At the DFT-PBE level, rhombohedral molybdenum tin sulfide MoSn3S8 (No. 166) ((11-20) plane strained biaxially by -3.6%) shows a near-Fermi-level density of states (DOS, window half-width ≈ 0.4 eV) of 0.366 states/eV per atom, a spin polarization near the Fermi level of 40.98 %, a maximum atom-resolved spin moment of 1.230 Bohr magnetons, an elastic strain energy of 16.85 meV/atom and an avg. in-plane stress (+ = tension) of -2.995 GPa.
At the DFT-PBEsol level, monoclinic tungsten tin silicide WSnSi (No. 8) shows a near-Fermi-level density of states (DOS, window half-width ≈ 0.4 eV) of 0.257 states/eV per atom.
At the WC level, tetragonal NaNb4O5F (No. 123) shows a near-Fermi-level density of states (DOS, window half-width ≈ 0.4 eV) of 0.239 states/eV per atom.
According to AM05, tetragonal indium copper oxide InCuO (No. 111) has a near-Fermi-level density of states (DOS, window half-width ≈ 0.4 eV) of 0.416 states/eV per atom.
At the DFT-PBE level, Zr4V4W3Re (C2/m) (-2% uniaxial strain along [100]) shows a near-Fermi-level density of states (DOS, window half-width ≈ 0.4 eV) of 0.955 states/eV per atom, an elastic strain energy of 3.107 meV/atom and a σ (uniaxial, tension positive) of -2.904 GPa.
According to DFT-PBEsol, m-Ni4B3 ((001) plane strained biaxially by -2%) has a near-Fermi-level density of states (DOS, window half-width ≈ 0.4 eV) of 0.389 states/eV per atom.
According to DFT-PBE, MgMn2Se4 (Fd-3m) (spins ferromagnetic) (remark: doubtful) has a near-Fermi-level density of states (DOS, window half-width ≈ 0.4 eV) of 0.715 states/eV per atom and a spin polarization near the Fermi level of -58.71 %.
At the rVV10 level, tetragonal BaNi2PAs (No. 99) (spin polarisation off) (remark: doubtful) shows a near-Fermi-level density of states (DOS, window half-width ≈ 0.4 eV) of 0.715 states/eV per atom.
According to DFT (LDA), tetragonal intermetallic RuNiAl2 (No. 99) (uniaxial [001] strain of +1.5%) has a near-Fermi-level density of states (DOS, window half-width ≈ 0.4 eV) of 0.453 states/eV per atom, an elastic strain energy of 2.292 meV/atom and a σ (uniaxial, tension positive) of 3.843 GPa.
At the DFT-PBEsol level, hexagonal chromium diboride (No. 194) shows a near-Fermi-level density of states (DOS, window half-width ≈ 0.4 eV) of 0.381 states/eV per atom, an isotropic shear modulus μ (Hill approximation) of 249.2 GPa, an E_Hill of 585.6 GPa, an elastic stiffness constant C11 of 611.2 GPa, an elastic stiffness constant C12 of 135.3 GPa and an elastic stiffness constant C13 of 128.2 GPa. In experiments on CrB2 (P6/mmm), the shear modulus is 175 GPa (single crystal, 300 K, rectangular parallelepiped resonance) and the Young's modulus is 540 GPa.
According to DFT-PBE, ZrFe6Ge6 (P6/mmm) (+4.5% shear strain between [1-100] and [11-20]) has a near-Fermi-level density of states (DOS, window half-width ≈ 0.4 eV) of 0.859 states/eV per atom, a spin polarization near the Fermi level of -22.51 %, a maximum atom-resolved spin moment of 1.946 Bohr magnetons, an elastic strain energy of 5.580 meV/atom and a shearing stress of 2.985 GPa. In experiments on unstrained ZrFe6Ge6 (P6/mmm), the ordered moment is 1.96 μB (for Fe, 2 K, powder neutron diffraction).
According to BLYP, trigonal molybdenum niobium nitride MoNbN2 (No. 156) (10 GPa) has a near-Fermi-level density of states (DOS, window half-width ≈ 0.4 eV) of 0.612 states/eV per atom.
According to WC, trigonal HfNb5CN5 (No. 156) (8 GPa) has a near-Fermi-level density of states (DOS, window half-width ≈ 0.4 eV) of 0.399 states/eV per atom.
According to DFT-PBE, trigonal Nb3VC3Si (No. 156) (uniaxial [1-100] strain of -1%) has a near-Fermi-level density of states (DOS, window half-width ≈ 0.4 eV) of 0.504 states/eV per atom, an elastic strain energy of 1.136 meV/atom and a σ (uniaxial, tension positive) of -2.915 GPa.
At the LDA+SOC level, orthorhombic intermetallic Li7Sn2 (No. 65) (uniaxial [010] strain of +0.5%) shows a near-Fermi-level density of states (DOS, window half-width ≈ 0.4 eV) of 0.166 states/eV per atom.
According to DFT-r2SCAN, orthorhombic cobalt nickel boride CoNi2B3 (No. 38) ((001) plane strained biaxially by +3%) has a near-Fermi-level density of states (DOS, window half-width ≈ 0.4 eV) of 0.390 states/eV per atom.
According to rev-vdW-DF2, trigonal Zr4S5SeTe2 (No. 156) (2 GPa) has a near-Fermi-level density of states (DOS, window half-width ≈ 0.4 eV) of 0.487 states/eV per atom.
At the DFT-PBEsol level, Ba3ZrTi2Se9 (P4mm) (-1.2% biaxial strain in the (100) plane) shows a near-Fermi-level density of states (DOS, window half-width ≈ 0.4 eV) of 0.276 states/eV per atom, an elastic strain energy of 1.834 meV/atom and an avg. in-plane stress (+ = tension) of -1.127 GPa.
According to RPBE, RbC8 (Fddd) (remark: doubtful) has a near-Fermi-level density of states (DOS, window half-width ≈ 0.4 eV) of 0.188 states/eV per atom.
According to AM05, cubic CuRh2O4 (uniaxial [110] strain of -0.75%) (remark: doubtful) has a near-Fermi-level density of states (DOS, window half-width ≈ 0.4 eV) of 0.656 states/eV per atom and a spin polarization near the Fermi level of -16.05 %.
At the DFT-PBE level, orthorhombic hafnium niobium oxide Hf3NbO8 (No. 38) (+2.25% biaxial (001) strain at constant perpendicular cell length) (remark: doubtful) shows a near-Fermi-level density of states (DOS, window half-width ≈ 0.4 eV) of 0.297 states/eV per atom.
At the DFT-r2SCAN level, Hf2Mo2S3Te5 (Pm) shows a near-Fermi-level density of states (DOS, window half-width ≈ 0.4 eV) of 0.337 states/eV per atom.
At the revTPSS level, tetragonal ruthenium cobalt nickel silicide RuCo2Ni2Si10 (No. 107) (12 GPa) shows a near-Fermi-level density of states (DOS, window half-width ≈ 0.4 eV) of 0.251 states/eV per atom.
According to rVV10, MnTe (Cmcm) has a near-Fermi-level density of states (DOS, window half-width ≈ 0.4 eV) of 0.699 states/eV per atom and a maximum atom-resolved spin moment of 3.571 Bohr magnetons. In experiments on MnTe (P63/mmc), the ordered moment is 4.62 μB (for Mn, at 2 K, by neutron diffraction, on a single crystal).